Computed values

Calculations on Cs2LiCoC6N6 [Fm-3m] with GGA-PBEsol yield a formation energy from the elements of -0.18 eV per atom.

Calculations on tetragonal SnInAg [P4mm] (under an applied pressure of 4 GPa) with WC yield a DOS within ~0.2 eV of E$_{F}$ of 0.422 states/eV per atom.

Calculations on hexagonal Co$_{3}$V [P6$_{3}$/mmc] ((10-10) in-plane biaxial strain of -1%) with MEAM (force field) yield a mean atomic volume of 11.1 A^3/atom. In experiments on unstrained Co3V (P6/mmm), the volume is 11.21 Å³/atom (diffraction).

Calculations on orthorhombic ZnLiCl$_{3}$ [Cmc2$_{1}$] with rev-vdW-DF2 yield a hole conductivity effective mass (directional harmonic mean) of 1.311 m_0.

With GGA-PBEsol, we obtain for MnPd3Ni4 [Immm] a net magnetic moment μ of 0.93 μB/atom.

Calculations on HfTi2Se6 [C2/m] (-2.4% biaxial strain in the (001) plane, other dimensions held) with r2SCAN meta-GGA yield a ⟨d$_{NN}$⟩ of 2.513 Å, a minimum first-shell distance around Ti of 2.482 Å and a maximum first-shell bond length around titanium of 2.585 Å.

With MS-PBEl, we obtain for tetragonal Mn$_{5}$Hf$_{4}$Y [P4/mmm] (remark: doubtful: it includes the strain energy of another functional's geometry) a formation energy from the elements of 0.00 eV per atom.

Calculations on tetragonal Ni$_{4}$CoY$_{2}$Si$_{3}$ [P-4m2] ([100] axis strained uniaxially by -1%) with GGA-PBEsol yield a mean atomic volume of 14.3 A^3/atom.

Calculations on 1T-vanadium(IV) telluride [P-3m1] (+3% biaxial (0001) strain at constant perpendicular cell length) with DFT-LDA yield a computed energy band gap of 0.00 eV.

Calculations on AgTlCoCl4 [I-4] (spins parallel) with HSE06 hybrid DFT yield a maximum local spin moment of 2.617 μ_B.

Calculations on tetragonal MgRbP [P4/nmm] with PET-OMAD-S (machine-learned potential) yield a mean atomic volume of 26.2 A^3/atom.

With GGA-PBEsol, we obtain for tetragonal Au$_{3}$RhTiHf [P4mm] a mean atomic volume of 16.8 A^3/atom.

With PET-OMat-S (machine-learned potential), we obtain for tetragonal IrNiBaSi$_{2}$ [I-4m2] (remark: without LO-TO splitting) a highest-frequency Γ mode without LO–TO splitting of 377 cm-1.

With PET-OMat-S (machine-learned potential), we obtain for cubic Ti$_{2}$FeS$_{4}$ [F-43m] a mean atomic volume of 17.9 A^3/atom.

With DFT-LDA, we obtain for orthorhombic MnCa$_{2}$Se$_{3}$ [Cmcm] (without spin polarization) (remark: doubtful: it includes the strain energy of another functional's geometry) a ΔE vs. FM start of 635.4 meV per Mn atom.

With HSE06 hybrid DFT, we obtain for monoclinic GaK$_{3}$H$_{2}$F$_{4}$ [C2/m] a mean bond length between the Ga site and its 6 nearest neighbours of 1.891 Å.